Relaxed structures from a DFT study of Au on Nb's site in LiNbO3 (R3c)

They can include metastable forms and reference structures, such as a clean host or a free molecule. Learned potentials proposed many of the starting structures, and made any amorphous part.

A periodic cell (AuLi16Nb15O48, charge -4), relaxed in r2SCAN with forces of up to 0.54 eV/Å left:
80
Lattice="-5.1376 -8.8986 0 -10.2753 0 0 -5.1376 -2.9662 -9.2559" pbc="T T T"
Li -15.434 -11.808 -9.253
Li -12.856 -7.457 -9.247
Li -5.114 -2.971 -8.883
Nb -17.95 -10.357 -8.55
Nb -12.85 -10.377 -8.54
Nb -15.393 -5.947 -8.536
Nb -10.261 -5.921 -8.519
O -9.331 -10.411 -7.803
O -14.627 -4.487 -7.783
O -6.822 -2.862 -7.78
O -14.533 -10.532 -7.66
O -17.241 -8.821 -7.663
O -12.153 -8.784 -7.686
O -14.419 -7.333 -7.657
O -9.303 -7.316 -7.656
O -11.948 -6.067 -7.656
O -6.84 -6.131 -7.672
O -9.535 -4.4 -7.655
O -11.791 -2.859 -7.683
Li -10.33 -9.056 -6.907
Li -15.391 -8.901 -6.933
Li -7.524 -4.411 -6.896
Li -12.932 -4.331 -6.909
Nb -12.805 -7.392 -6.22
Nb -7.729 -7.408 -6.225
Nb -10.269 -3 -6.218
Au -5.069 -2.913 -5.884
O -8.676 -8.808 -5.351
O -13.277 -3.17 -5.352
O -16.056 -10.327 -5.324
O -11.181 -9.955 -5.333
O -13.837 -8.748 -5.327
O -16.321 -7.608 -5.319
O -11.169 -7.446 -5.319
O -8.474 -5.953 -5.321
O -13.55 -5.881 -5.346
O -6.312 -4.629 -5.323
O -11.102 -4.401 -5.314
O -8.58 -3.11 -5.341
Li -12.878 -10.372 -4.631
Li -15.399 -5.933 -4.632
Li -12.817 -1.485 -4.599
Li -10.245 -5.941 -4.5
Nb -10.324 -8.974 -3.964
Nb -7.589 -4.451 -3.971
Nb -12.862 -4.363 -3.963
Nb -15.401 -8.886 -3.914
O -9.588 -7.356 -3.068
O -11.832 -5.804 -3.069
O -9.367 -4.638 -3.066
O -6.806 -9.07 -3.031
O -14.707 -7.355 -3.028
O -4.264 -4.61 -3.047
O -6.98 -2.875 -3.033
O -9.277 -1.358 -3.025
O -4.129 -1.404 -3.046
O -11.947 -9.025 -2.923
O -6.728 -5.833 -2.934
O -12.108 -2.916 -2.935
Li -7.771 -7.399 -2.283
Li -12.782 -7.344 -2.272
Li -10.232 -3.032 -2.274
Li -5.124 -2.967 -2.304
Nb -10.255 -5.923 -1.712
Nb -5.132 -5.934 -1.591
Nb -7.697 -1.471 -1.588
Nb -2.549 -1.476 -1.589
O -8.43 -8.826 -0.77
O -11.264 -7.279 -0.767
O -13.688 -6.064 -0.773
O -8.587 -6.12 -0.764
O -10.932 -4.384 -0.759
O -8.671 -2.886 -0.766
O -13.528 -8.86 -0.694
O -6.092 -7.289 -0.704
O -5.803 -4.376 -0.704
O -3.556 -2.842 -0.702
O -6.017 -1.658 -0.692
O -11.177 -1.636 -0.693
Li -12.776 -4.44 -0.004

A periodic cell (AuLi38Nb37O114, charge -2), relaxed in r2SCAN:
190
Lattice="7.7065 10.3818 4.6279 12.8441 -1.4831 -4.6279 -5.1376 11.8649 -4.6279" pbc="T T T"
Li 7.769 10.459 -9.207
O 8.639 11.982 -7.962
O 8.41 8.955 -7.611
O 6.14 10.53 -7.602
Li 5.19 8.912 -6.859
Li 10.27 8.969 -6.904
Li 7.703 13.316 -6.922
Au 7.744 10.401 -6.343
Nb 10.268 5.94 -6.242
Nb 2.573 10.365 -6.228
Nb 10.292 14.825 -6.243
O 12.164 3.017 -5.373
O 9.269 4.563 -5.374
O 6.778 5.724 -5.358
O 11.931 5.766 -5.363
O 1.548 9.018 -5.368
O 11.852 9.022 -5.361
O -0.896 10.204 -5.369
O 1.888 11.926 -5.371
O 12.169 11.929 -5.369
O 4.158 13.476 -5.37
O 9.32 13.48 -5.351
O 6.814 14.671 -5.366
O 11.969 14.662 -5.357
O 9.604 16.378 -5.374
O 11.861 17.926 -5.363
O 4.286 7.369 -5.315
O 9.579 7.452 -5.338
O 6.477 8.661 -5.279
O 4.21 10.184 -5.319
O 9.432 10.222 -5.308
O 7.039 11.974 -5.343
Li 5.178 11.822 -4.66
Li 10.285 2.973 -4.625
Li 2.506 7.419 -4.574
Li 7.693 7.367 -4.62
Li 12.813 7.431 -4.605
Li 0.004 11.857 -4.621
Li 10.27 11.86 -4.648
Li 7.718 16.296 -4.619
Li 12.842 16.312 -4.603
Nb 10.207 8.954 -3.951
Nb 7.682 13.277 -3.957
Nb -2.514 13.427 -3.967
Nb 10.292 0.004 -3.912
Nb 7.713 4.447 -3.937
Nb 12.883 4.454 -3.95
Nb 5.226 8.841 -3.948
Nb -0.024 8.874 -3.931
Nb 2.583 13.342 -3.933
Nb 12.84 13.347 -3.918
Nb 10.263 17.804 -3.936
Nb 15.396 17.814 -3.893
O 5.85 1.54 -3.065
O 10.957 1.553 -3.061
O 3.583 3.076 -3.079
O 8.697 3.083 -3.058
O 6.027 4.273 -3.06
O 11.18 4.269 -3.065
O 13.528 6.003 -3.055
O 11.272 7.566 -3.052
O -1.71 8.725 -3.054
O 0.667 10.425 -3.057
O 16.107 10.444 -3.052
O 0.906 13.174 -3.062
O 8.368 14.89 -3.065
O 13.52 14.878 -3.051
O -1.807 14.966 -3.074
O 6.113 16.435 -3.054
O 11.259 16.425 -3.073
O 8.594 17.625 -3.056
O 8.608 -0.182 -3.045
O 13.858 3.104 -3.045
O 3.233 5.934 -3.004
O 8.382 5.983 -3.044
O 0.944 7.514 -3.05
O 3.38 8.647 -3.045
O 8.566 8.705 -3.026
O 13.742 8.742 -3.033
O 5.819 10.427 -3.029
O 10.971 10.438 -3.022
O -1.577 12.014 -3.036
O 3.554 11.977 -3.045
O 8.702 11.979 -3.024
O 13.835 11.978 -3.048
O 6.016 13.17 -3.036
O 11.165 13.163 -3.045
O 16.3 13.17 -3.049
O 3.251 14.89 -3.048
O 0.992 16.432 -3.023
O 16.381 16.429 -3.048
O 3.462 17.622 -3.034
O 13.716 17.611 -3.047
O 10.966 19.336 -3.047
O 6.069 7.471 -2.892
Li 7.723 1.476 -2.309
Li 0.001 5.924 -2.306
Li 5.113 5.899 -2.262
Li 10.283 5.953 -2.335
Li 15.405 5.954 -2.303
Li 2.566 10.351 -2.335
Li 7.693 10.375 -2.319
Li 12.84 10.384 -2.302
Li 0.024 14.831 -2.296
Li 5.133 14.821 -2.307
Li 10.247 14.817 -2.333
Li 15.39 14.829 -2.305
Li 7.702 19.274 -2.302
Nb 0.034 2.971 -1.613
Nb 5.165 2.981 -1.633
Nb 10.291 2.988 -1.618
Nb 7.677 7.399 -1.592
Nb 12.806 7.419 -1.632
Nb 17.992 7.423 -1.6
Nb 2.603 7.477 -1.639
Nb 5.14 11.845 -1.622
Nb -0.02 11.86 -1.626
Nb 10.28 11.85 -1.606
Nb 15.417 11.858 -1.614
Nb 2.567 16.32 -1.599
Nb 7.71 16.276 -1.64
Nb 12.79 16.321 -1.587
Nb 5.133 20.773 -1.604
O 1.768 2.863 -0.869
O 1.912 0.079 -0.758
O 4.19 1.593 -0.797
O 1.545 6.076 -0.75
O 19.56 10.511 -0.75
O 11.829 14.904 -0.76
O 6.832 2.798 -0.743
O 4.481 4.519 -0.737
O 9.58 4.513 -0.737
O 6.745 6.024 -0.673
O 11.85 6.045 -0.735
O 4.238 7.232 -0.694
O 9.385 7.23 -0.732
O 14.506 7.234 -0.746
O 7.021 8.948 -0.703
O 1.862 8.965 -0.707
O 12.158 8.96 -0.728
O 17.309 8.959 -0.712
O 4.141 10.492 -0.733
O 9.286 10.488 -0.723
O 14.426 10.492 -0.741
O 1.67 11.687 -0.741
O 6.811 11.677 -0.727
O 11.962 11.688 -0.731
O 17.089 11.689 -0.729
O 4.452 13.393 -0.733
O 9.575 13.382 -0.739
O 14.722 13.39 -0.737
O 1.586 14.948 -0.729
O 6.7 14.941 -0.74
O 4.244 16.136 -0.734
O 9.375 16.12 -0.738
O 7.021 17.837 -0.749
O 1.886 17.861 -0.72
O 4.132 19.42 -0.709
O 1.68 20.608 -0.705
Li 7.714 4.436 0.034
Li 2.59 4.505 -0.032
Li 5.132 8.902 0.019
Li 10.276 8.89 0.007
Li 15.41 8.893 0.009
Li 2.567 13.34 0
Li 7.698 13.342 0.001
Li 12.84 13.343 -0.003
Li 5.13 17.793 0
Nb 5.145 5.938 0.724
Nb 10.269 5.941 0.697
Nb 2.557 10.39 0.697
Nb 7.71 10.376 0.709
Nb 12.851 10.379 0.705
Nb 5.137 14.817 0.702
Nb 10.271 14.818 0.696
O 8.569 14.645 1.537
O 3.471 5.795 1.589
O 5.839 7.48 1.6
O 10.959 7.474 1.578
O 3.566 9.036 1.588
O 8.696 9.008 1.586
O 13.834 9.012 1.572
O 6.03 10.21 1.589
O 11.171 10.202 1.572
O 8.396 11.915 1.572
O 6.132 13.464 1.577
O 5.813 16.363 1.576
Li 7.717 7.412 2.345
Li 5.146 11.873 2.33
Li 10.303 11.883 2.303

A periodic cell (AuLi38Nb37O114), relaxed in r2SCAN:
190
Lattice="7.7065 10.3818 4.6279 12.8441 -1.4831 -4.6279 -5.1376 11.8649 -4.6279" pbc="T T T"
O 8.418 8.951 -7.639
O 6.114 10.481 -7.644
O 8.586 11.71 -7.649
Li 5.158 8.886 -6.901
Li 10.276 8.925 -6.893
Li 7.69 13.334 -6.897
Au 7.707 10.384 -6.397
Nb 10.28 5.933 -6.232
Nb 2.568 10.379 -6.232
Nb 10.274 14.836 -6.233
O 12.16 3.028 -5.361
O 9.28 4.567 -5.363
O 6.814 5.749 -5.365
O 11.953 5.757 -5.359
O 4.471 7.474 -5.367
O 1.577 9.019 -5.36
O 6.724 8.997 -5.368
O 11.845 9.035 -5.366
O -0.89 10.205 -5.359
O 9.403 10.223 -5.372
O 1.885 11.928 -5.363
O 6.999 11.932 -5.373
O 12.168 11.927 -5.367
O 4.139 13.474 -5.367
O 9.297 13.474 -5.351
O 6.805 14.641 -5.364
O 11.957 14.654 -5.361
O 9.591 16.373 -5.361
O 11.851 17.917 -5.36
O 9.59 7.46 -5.35
O 4.234 10.215 -5.349
Li 7.712 7.432 -4.654
Li 5.151 11.859 -4.658
Li 10.264 11.863 -4.656
Li 10.275 2.976 -4.621
Li 2.585 7.42 -4.618
Li 12.835 7.428 -4.618
Li 0.009 11.863 -4.622
Li 7.703 16.302 -4.618
Li 12.84 16.312 -4.62
Nb 10.261 0.026 -3.924
Nb 7.708 4.458 -3.923
Nb 12.852 4.451 -3.922
Nb -0.002 8.893 -3.922
Nb 5.19 8.924 -3.946
Nb 10.23 8.932 -3.945
Nb -2.538 13.348 -3.924
Nb 2.576 13.344 -3.923
Nb 7.704 13.293 -3.945
Nb 12.838 13.346 -3.923
Nb 10.272 17.803 -3.922
Nb 15.4 17.774 -3.923
O 10.959 1.54 -3.05
O 8.7 3.088 -3.052
O 6.142 7.534 -3.054
O 11.258 7.567 -3.056
O 3.493 8.715 -3.057
O 10.957 10.452 -3.054
O 0.893 13.169 -3.053
O 6.022 13.16 -3.055
O 8.371 14.865 -3.056
O 13.529 14.889 -3.051
O 13.737 17.618 -3.053
O 8.592 -0.173 -3.049
O 5.819 1.54 -3.04
O 3.559 3.085 -3.038
O 13.837 3.083 -3.042
O 6.03 4.269 -3.044
O 11.169 4.27 -3.049
O 3.257 5.985 -3.047
O 8.393 5.991 -3.044
O 13.525 5.993 -3.047
O 0.997 7.539 -3.047
O -1.679 8.723 -3.041
O 8.593 8.726 -3.026
O 13.741 8.726 -3.048
O 0.683 10.44 -3.048
O 5.83 10.442 -3.024
O 16.102 10.438 -3.038
O -1.577 11.987 -3.049
O 3.56 11.985 -3.044
O 8.697 11.977 -3.025
O 13.839 11.986 -3.044
O 11.168 13.171 -3.045
O 16.309 13.168 -3.041
O -1.876 14.892 -3.048
O 3.252 14.891 -3.044
O 0.993 16.439 -3.041
O 6.124 16.436 -3.047
O 11.268 16.437 -3.047
O 16.405 16.426 -3.048
O 3.461 17.623 -3.039
O 8.598 17.614 -3.048
O 10.963 19.34 -3.042
Li 7.704 1.489 -2.302
Li 0.007 5.936 -2.303
Li 5.142 5.939 -2.309
Li 10.281 5.948 -2.314
Li 15.409 5.937 -2.303
Li 2.581 10.371 -2.314
Li 7.709 10.382 -2.296
Li 12.839 10.382 -2.309
Li 0.008 14.833 -2.302
Li 5.142 14.826 -2.309
Li 10.261 14.828 -2.314
Li 15.412 14.826 -2.302
Li 7.707 19.275 -2.303
Nb -0.004 2.967 -1.604
Nb 5.142 2.977 -1.611
Nb 10.271 2.981 -1.605
Nb 2.584 7.431 -1.62
Nb 7.7 7.416 -1.607
Nb 12.825 7.422 -1.62
Nb 17.986 7.413 -1.602
Nb 0.015 11.864 -1.604
Nb 5.142 11.872 -1.607
Nb 10.28 11.86 -1.607
Nb 15.404 11.865 -1.61
Nb 2.575 16.308 -1.61
Nb 7.712 16.296 -1.62
Nb 12.837 16.305 -1.605
Nb 5.14 20.769 -1.603
O 1.884 0.064 -0.728
O 4.144 1.606 -0.723
O 1.664 2.783 -0.71
O 6.811 2.794 -0.729
O 4.453 4.508 -0.73
O 9.584 4.514 -0.731
O 1.582 6.065 -0.734
O 6.711 6.05 -0.73
O 11.846 6.055 -0.734
O 4.252 7.24 -0.728
O 9.377 7.238 -0.728
O 14.508 7.238 -0.732
O 1.889 8.962 -0.734
O 7.022 8.957 -0.724
O 12.157 8.963 -0.73
O 17.31 8.951 -0.711
O 4.147 10.509 -0.729
O 9.285 10.503 -0.724
O 14.421 10.502 -0.729
O 19.553 10.5 -0.729
O 1.685 11.694 -0.729
O 6.814 11.69 -0.722
O 11.957 11.687 -0.729
O 17.088 11.686 -0.721
O 4.453 13.412 -0.731
O 9.596 13.403 -0.729
O 14.727 13.403 -0.731
O 6.712 14.947 -0.73
O 11.852 14.943 -0.73
O 1.582 14.953 -0.73
O 4.246 16.139 -0.728
O 9.385 16.133 -0.733
O 7.031 17.847 -0.734
O 1.888 17.857 -0.724
O 4.145 19.416 -0.71
O 1.682 20.587 -0.725
Li 2.567 4.456 0.009
Li 7.704 4.454 0.015
Li 5.139 8.903 0.012
Li 10.273 8.899 0.012
Li 15.41 8.895 0.009
Li 7.71 13.348 0.011
Li 12.845 13.345 0.016
Li 2.575 13.352 0.016
Li 5.144 17.798 0.009
Nb 5.139 5.938 0.708
Nb 10.276 5.938 0.707
Nb 2.574 10.381 0.707
Nb 7.707 10.383 0.709
Nb 12.841 10.381 0.708
Nb 5.142 14.83 0.707
Nb 10.273 14.83 0.707
O 3.462 5.758 1.58
O 5.826 7.475 1.59
O 10.957 7.477 1.589
O 3.566 9.021 1.589
O 8.7 9.021 1.59
O 13.834 9.018 1.581
O 6.032 10.203 1.59
O 11.166 10.206 1.589
O 8.39 11.923 1.59
O 6.13 13.466 1.589
O 8.598 14.649 1.588
O 5.826 16.371 1.58
Li 7.71 7.418 2.329
Li 5.14 11.863 2.329
Li 10.273 11.867 2.328
Li 7.706 10.39 4.604

A periodic cell (AuLi38Nb37O114, charge +2, atomic moments summing to 1.7 μB), relaxed in r2SCAN:
190
Lattice="7.7065 10.3818 4.6279 12.8441 -1.4831 -4.6279 -5.1376 11.8649 -4.6279" pbc="T T T"
O 8.467 8.996 -7.662
O 6.148 10.45 -7.653
O 8.527 11.755 -7.693
Li 10.342 8.815 -7.014
Li 5.045 8.896 -7.003
Li 7.686 13.386 -6.905
Au 7.727 10.447 -6.447
Nb 10.289 5.926 -6.242
Nb 2.568 10.378 -6.24
Nb 10.281 14.851 -6.239
O 12.147 3.029 -5.357
O 9.283 4.583 -5.356
O 6.831 5.753 -5.359
O 4.531 7.523 -5.378
O 9.614 7.517 -5.4
O 11.769 9.073 -5.381
O -0.884 10.213 -5.36
O 4.281 10.179 -5.393
O 1.897 11.917 -5.358
O 6.967 11.972 -5.433
O 12.172 11.955 -5.359
O 4.127 13.473 -5.351
O 9.287 13.497 -5.37
O 6.799 14.647 -5.364
O 11.956 14.667 -5.358
O 9.595 16.388 -5.357
O 11.869 17.915 -5.35
O 11.952 5.769 -5.349
O 1.596 9.015 -5.348
O 6.908 9.057 -5.294
O 9.347 10.424 -5.326
Li 5.147 11.84 -4.661
Li 10.27 2.991 -4.627
Li 2.566 7.389 -4.635
Li 7.781 7.359 -4.615
Li 12.857 7.425 -4.628
Li 0.028 11.852 -4.639
Li 10.328 12.004 -4.596
Li 7.702 16.309 -4.62
Li 12.843 16.318 -4.629
Nb 7.695 13.322 -3.963
Nb -2.514 13.365 -3.967
Nb 10.264 0.057 -3.948
Nb 7.709 4.448 -3.921
Nb 12.828 4.446 -3.905
Nb 10.312 8.845 -3.914
Nb 0.011 8.89 -3.931
Nb 5.059 8.916 -3.898
Nb 2.574 13.348 -3.917
Nb 12.86 13.372 -3.923
Nb 10.279 17.785 -3.92
Nb 15.413 17.795 -3.929
O 3.242 6.004 -3.058
O 8.39 6.001 -3.066
O 6.121 7.561 -3.081
O -1.67 8.693 -3.068
O 8.558 8.747 -3.142
O 13.718 8.708 -3.057
O 5.817 10.446 -3.068
O 10.957 10.423 -3.072
O 8.72 11.939 -3.124
O 0.864 13.16 -3.058
O 6.023 13.155 -3.068
O 11.181 13.178 -3.057
O -1.888 14.893 -3.051
O 8.375 14.857 -3.053
O 10.944 19.346 -3.056
O 8.623 -0.179 -3.04
O 5.811 1.541 -3.046
O 10.961 1.545 -3.048
O 3.55 3.086 -3.043
O 8.698 3.082 -3.046
O 13.831 3.095 -3.038
O 6.027 4.273 -3.038
O 11.149 4.27 -3.036
O 13.518 5.988 -3.032
O 0.994 7.535 -3.037
O 11.246 7.512 -3.021
O 3.426 8.75 -3.023
O 0.649 10.444 -3.031
O 16.093 10.433 -3.033
O -1.651 11.99 -3.01
O 3.54 11.982 -3.039
O 13.843 12 -3.039
O 16.311 13.167 -3.04
O 3.24 14.89 -3.035
O 13.543 14.925 -3.048
O 6.125 16.442 -3.05
O 11.293 16.448 -3.032
O 0.996 16.455 -3.046
O 16.404 16.452 -3.042
O 3.46 17.636 -3.037
O 8.606 17.605 -3.047
O 13.771 17.687 -3.008
Li 7.697 1.48 -2.301
Li -0.005 5.93 -2.304
Li 5.127 5.95 -2.323
Li 10.258 5.92 -2.28
Li 15.416 5.935 -2.306
Li 2.538 10.395 -2.274
Li 7.697 10.386 -2.34
Li 12.844 10.376 -2.317
Li 5.141 14.828 -2.316
Li 10.268 14.829 -2.316
Li 15.432 14.833 -2.305
Li 0.009 14.854 -2.308
Li 7.709 19.272 -2.31
Nb -0.019 2.973 -1.611
Nb 5.143 2.991 -1.623
Nb 10.252 2.981 -1.595
Nb 2.545 7.396 -1.586
Nb 7.689 7.426 -1.627
Nb 12.872 7.41 -1.587
Nb 17.997 7.409 -1.601
Nb 0.009 11.904 -1.614
Nb 5.139 11.872 -1.612
Nb 10.28 11.852 -1.622
Nb 15.397 11.864 -1.615
Nb 2.579 16.332 -1.608
Nb 7.704 16.299 -1.618
Nb 12.863 16.3 -1.603
Nb 5.148 20.78 -1.611
O 6.702 6.068 -0.755
O 9.368 7.248 -0.753
O 7.019 8.969 -0.755
O 9.279 10.5 -0.753
O 11.954 11.674 -0.751
O 1.884 0.078 -0.748
O 4.135 1.603 -0.709
O 1.648 2.788 -0.705
O 6.796 2.788 -0.727
O 4.446 4.507 -0.731
O 9.575 4.517 -0.726
O 1.563 6.039 -0.719
O 11.849 6.059 -0.724
O 4.24 7.243 -0.741
O 14.539 7.246 -0.724
O 17.329 8.94 -0.692
O 1.88 8.953 -0.722
O 12.166 8.954 -0.731
O 4.13 10.515 -0.73
O 14.431 10.501 -0.726
O 19.55 10.495 -0.741
O 1.649 11.688 -0.715
O 6.816 11.693 -0.748
O 17.095 11.679 -0.714
O 4.454 13.411 -0.736
O 9.603 13.396 -0.747
O 14.734 13.406 -0.728
O 6.709 14.947 -0.731
O 1.582 14.972 -0.729
O 11.869 14.969 -0.714
O 4.245 16.148 -0.727
O 9.388 16.118 -0.748
O 1.894 17.878 -0.702
O 7.04 17.852 -0.741
O 4.157 19.433 -0.704
O 1.7 20.593 -0.74
Li 2.555 4.455 0.016
Li 7.691 4.463 0.013
Li 5.137 8.909 0.001
Li 10.27 8.903 -0.001
Li 15.431 8.893 0.019
Li 7.71 13.343 -0.004
Li 12.838 13.337 0.008
Li 2.575 13.355 0.01
Li 5.155 17.808 0.002
Nb 5.134 5.946 0.704
Nb 10.276 5.948 0.708
Nb 2.573 10.37 0.72
Nb 7.704 10.384 0.698
Nb 12.843 10.378 0.705
Nb 5.138 14.831 0.704
Nb 10.262 14.832 0.707
O 3.457 5.764 1.575
O 5.827 7.48 1.579
O 10.957 7.484 1.584
O 3.562 9.02 1.599
O 8.704 9.029 1.574
O 13.845 9.025 1.595
O 6.029 10.201 1.576
O 11.168 10.212 1.577
O 8.38 11.929 1.575
O 6.124 13.469 1.584
O 8.594 14.654 1.585
O 5.817 16.372 1.594
Li 7.712 7.438 2.311
Li 5.143 11.854 2.304
Li 10.256 11.864 2.293
Li 7.717 10.39 4.526

A periodic cell (AuLi38Nb37O114, charge +4, atomic moments summing to 1.7 μB), relaxed in r2SCAN with forces of up to 0.18 eV/Å left:
190
Lattice="7.7065 10.3818 4.6279 12.8441 -1.4831 -4.6279 -5.1376 11.8649 -4.6279" pbc="T T T"
O 8.496 8.991 -7.948
O 6.078 10.262 -7.946
O 8.466 11.69 -7.707
Li 10.329 8.805 -7.068
Li 5.007 8.873 -7.015
Li 7.75 13.426 -7.019
Au 7.606 10.211 -6.712
Nb 10.277 5.966 -6.234
Nb 2.565 10.379 -6.247
Nb 10.26 14.845 -6.235
O 6.785 8.801 -5.604
O 4.457 7.498 -5.376
O 9.591 7.606 -5.425
O 4.302 10.205 -5.428
O 6.82 14.52 -5.356
O 11.929 14.633 -5.353
O 11.841 17.893 -5.354
O 12.135 3.035 -5.344
O 9.283 4.621 -5.346
O 6.825 5.737 -5.333
O 11.928 5.791 -5.323
O 1.594 9.033 -5.331
O 11.726 9.101 -5.347
O -0.892 10.23 -5.342
O 1.887 11.917 -5.345
O 12.148 11.955 -5.325
O 4.119 13.442 -5.342
O 9.232 13.455 -5.341
O 9.568 16.362 -5.334
O 8.758 10.715 -5.08
O 7.552 11.34 -4.96
Li 10.265 3.041 -4.651
Li 12.888 7.429 -4.651
Li 12.751 16.27 -4.662
Li 7.777 7.346 -4.608
Li 2.538 7.39 -4.618
Li 0.009 11.852 -4.63
Li 7.673 16.361 -4.628
Li 4.934 11.851 -4.499
Li 10.364 12.033 -4.466
Nb 15.352 17.639 -4.065
Nb 10.212 0.072 -4.02
Nb 5.05 8.861 -3.962
Nb -2.552 13.334 -3.963
Nb 7.716 4.431 -3.902
Nb 12.824 4.454 -3.909
Nb 10.333 8.789 -3.856
Nb 0.02 8.925 -3.905
Nb 2.515 13.333 -3.93
Nb 12.868 13.376 -3.912
Nb 10.275 17.779 -3.901
Nb 7.797 13.498 -3.832
O 5.865 10.448 -3.179
O 8.61 -0.185 -3.056
O 8.738 3.054 -3.051
O 8.402 5.984 -3.053
O 6.138 7.565 -3.108
O 8.569 8.736 -3.124
O 13.711 8.7 -3.059
O 10.886 10.452 -3.098
O 3.542 11.99 -3.055
O 6.059 13.121 -3.132
O 16.319 13.166 -3.05
O 13.554 14.943 -3.052
O 0.993 16.431 -3.059
O 11.013 1.398 -2.953
O 5.808 1.537 -3.029
O 3.556 3.089 -3.013
O 13.837 3.1 -3.034
O 11.167 4.212 -3.015
O 6.044 4.257 -3.017
O 3.253 6.023 -3.043
O 13.512 5.987 -3.021
O 11.235 7.467 -2.98
O 0.998 7.556 -3.031
O -1.664 8.709 -3.046
O 3.46 8.765 -3.027
O 16.098 10.432 -3.048
O 0.649 10.475 -3.01
O -1.681 11.981 -2.983
O 13.848 11.995 -3.031
O 0.839 13.175 -3.037
O 11.215 13.196 -3.012
O -1.952 14.855 -3.018
O 3.254 14.877 -3.041
O 8.47 14.976 -2.987
O 6.157 16.438 -3.046
O 11.311 16.445 -3.034
O 16.401 16.449 -3.047
O 3.458 17.623 -3.036
O 8.606 17.642 -3.01
O 13.8 17.726 -2.959
O 10.931 19.341 -3.048
O 8.734 12.105 -2.935
Li 7.692 1.477 -2.308
Li 5.137 5.945 -2.321
Li 15.408 5.916 -2.312
Li -0.015 5.95 -2.295
Li 2.544 10.412 -2.271
Li 7.723 10.4 -2.3
Li 12.822 10.371 -2.322
Li 5.173 14.826 -2.33
Li 15.447 14.819 -2.283
Li -0.035 14.857 -2.303
Li 7.707 19.308 -2.306
Li 10.26 5.864 -2.237
Li 10.331 14.857 -2.226
Nb 2.602 16.242 -1.662
Nb 10.252 2.929 -1.589
Nb -0.021 2.982 -1.607
Nb 5.125 2.972 -1.608
Nb 2.551 7.391 -1.585
Nb 7.695 7.421 -1.624
Nb 12.892 7.405 -1.567
Nb 17.958 7.382 -1.631
Nb -0.014 11.908 -1.587
Nb 5.151 11.883 -1.621
Nb 10.287 11.864 -1.562
Nb 15.378 11.855 -1.636
Nb 12.873 16.285 -1.591
Nb 7.702 16.379 -1.552
Nb 5.15 20.776 -1.613
O 1.878 0.088 -0.785
O 6.691 6.066 -0.762
O 7.029 8.97 -0.764
O 4.144 10.524 -0.758
O 19.529 10.496 -0.789
O 6.823 11.684 -0.764
O 4.484 13.42 -0.764
O 1.678 20.505 -0.843
O 4.125 1.598 -0.677
O 1.63 2.791 -0.686
O 6.803 2.779 -0.721
O 4.432 4.492 -0.725
O 9.618 4.466 -0.701
O 1.553 6.05 -0.712
O 11.852 6.059 -0.713
O 4.233 7.231 -0.737
O 9.363 7.219 -0.735
O 14.551 7.235 -0.711
O 17.297 8.926 -0.728
O 1.89 8.971 -0.741
O 12.172 8.953 -0.735
O 9.304 10.493 -0.721
O 14.451 10.496 -0.72
O 1.632 11.694 -0.705
O 11.996 11.672 -0.745
O 17.109 11.705 -0.715
O 9.633 13.419 -0.683
O 14.758 13.401 -0.726
O 1.583 14.948 -0.732
O 6.718 14.977 -0.734
O 11.873 14.973 -0.698
O 4.24 16.159 -0.728
O 9.381 16.151 -0.695
O 1.826 17.815 -0.728
O 7.009 17.909 -0.711
O 4.159 19.413 -0.699
Li 2.536 4.445 0.025
Li 7.695 4.466 -0.022
Li 5.141 8.9 -0.026
Li 10.274 8.889 0.01
Li 15.425 8.875 0.027
Li 2.598 13.341 0.008
Li 12.856 13.336 0.021
Li 7.707 13.353 0.004
Li 5.161 17.823 0.032
Nb 5.124 5.918 0.698
Nb 10.283 5.942 0.726
Nb 2.562 10.369 0.707
Nb 7.699 10.383 0.703
Nb 12.845 10.382 0.708
Nb 10.262 14.838 0.744
Nb 5.147 14.857 0.713
O 5.797 7.463 1.546
O 3.451 5.724 1.604
O 10.957 7.481 1.595
O 3.543 9.003 1.572
O 8.702 9.03 1.58
O 13.854 9.026 1.597
O 6.022 10.187 1.562
O 11.176 10.199 1.581
O 8.368 11.933 1.577
O 6.132 13.486 1.564
O 8.595 14.673 1.611
O 5.809 16.4 1.613
Li 7.678 7.446 2.215
Li 5.168 11.854 2.249
Li 10.244 11.849 2.288
Li 7.663 10.328 4.337
